tetragonal Al2CuTc [P4/mmm, tetragonal] by the RPA on the volume (on r2SCAN's orbitals) => volume in the random-phase approximation 13.49 Å3/atom
orthorhombic Co2H6La [Cmmm, orthorhombic] by the RPA on the volume (on r2SCAN's orbitals) => volume in the random-phase approximation 8.25 Å3/atom
orthorhombic CaCo2H6 [Pmma, orthorhombic] by the RPA on the volume (on r2SCAN's orbitals) => volume in the random-phase approximation 7.75 Å3/atom
hexagonal Na2O2 [P-62m, hexagonal] by the RPA on the volume (on PBEsol's orbitals) => volume in the random-phase approximation 12.34 Å3/atom; vs experiment: volume = 12.48 Å³/atom (diffraction)